Simulation summary

Within DFT (r2SCAN), the (110) surface of IrNiCuAl3 (space group P4mm) (6.3 Å film) is found to have an electron work function of 4.86 eV.
Within DFT-PBEsol, the B2 WMo (110) surface (13.3 Å thick) is found to have an electron work function of 4.71 eV.
Within DFT-PBE, the CaGa2 (11-20) surface (space group No. 194) (4.5 Å thick) (remark: doubtful) is found to have an electron work function of 3.32 eV.
Within DFT-PBE, the (0001) surface of rhombohedral Sb (space group R-3m) (7.4 Å film) is found to have an electron work function of 4.32 eV. Experiment gives Sb (rhombohedral, R-3m) a work function of 4.55 eV.
The (110) surface of PdSn4 (space group Ccce) (8.6 Å film) was studied in DFT-PBEsol, where its electron work function equals 4.26 eV.
the La2Rh2Cd (100) surface (space group No. 127) (7.6 Å thick) was studied in DFT (r2SCAN), where its electron work function equals 2.40 eV.
Within DFT-PBE, the Pb3SSe2 (001) surface (space group No. 71) (6.5 Å thick) is found to have an electron work function of 4.48 eV.
the La2Sb (100) surface (space group No. 139) (9.3 Å thick) was studied in DFT (r2SCAN), where its electron work function equals 2.81 eV.
the MoAs (110) surface (space group No. 109) (7.1 Å thick) was studied in DFT-PBE, where its electron work function equals 4.37 eV.
the ZrTi2N3 (10-10) surface (space group No. 164) (5.4 Å thick) was studied in rev-vdW-DF2, where its electron work function equals 4.24 eV.
the CuZnSn (110) surface (space group No. 69) (9.1 Å thick) was studied in DFT-PBE, where its electron work function equals 4.26 eV.
the YInN2 (110) surface (space group No. 123) (9.5 Å thick) was studied in DFT-PBE, where its electron work function equals 3.63 eV.
Within DFT-PBE, the TiNbAlC (11-20) surface (space group No. 187) (4.6 Å thick) is found to have an electron work function of 3.73 eV.
Within DFT (r2SCAN), the rocksalt LaSe (110) surface (space group No. 225) (10.6 Å thick) is found to have an electron work function of 2.26 eV.
The (11-20) surface of MnFe2Co (space group P3m1) (4.9 Å film) was studied in DFT-PBE (remark: doubtful: the cells may differ in a second way, such as a distortion that only some of them made, so their differences needn't come from the stated change), where its electron work function equals 4.33 eV.
the LiLu2Pt (110) surface (space group No. 225) (7.2 Å thick) was studied in DFT (r2SCAN), where its electron work function equals 3.46 eV.
A sheet of 2H-TaS2 (space group P63/mmc) (4 layers) was studied in DFT (LDA), where its electron work function equals 6.22 eV. In the lab, TaS2 (P63/mmc) shows a work function of 5.6 eV.
Within r2SCAN+rVV10, the Ta3Mo2 (010) surface (space group No. 69) (4.6 Å thick) is found to have an electron work function of 4.75 eV.
Within DFT (LDA), the (010) surface of Nb2AsP (space group Cm) (6.8 Å film) is found to have an electron work function of 4.56 eV.
The (100) surface of MnCoB2 (space group Pmn21) (9.0 Å film) was studied in DFT-PBEsol, where its electron work function equals 5.09 eV.
the NbZrCN (110) surface (space group No. 123) (9.0 Å thick) was studied in DFT (r2SCAN), where its electron work function equals 2.91 eV.
A (100)-oriented film of MgZn (~8 Å thick ({11-20} of the parent hexagonal lattice), outermost Mg replaced by Al) was studied in AM05, where its electron work function equals 4.07 eV.
Within DFT-PBEsol, the MoCoSi (001) surface (space group No. 62) (10.4 Å thick) is found to have an electron work function of 4.51 eV.
Within DFT-PBE, a (001)-oriented film of Pd (roughly 10 Å in thickness, outermost Pd sites occupied by Co) is found to have an electron work function of 4.32 eV.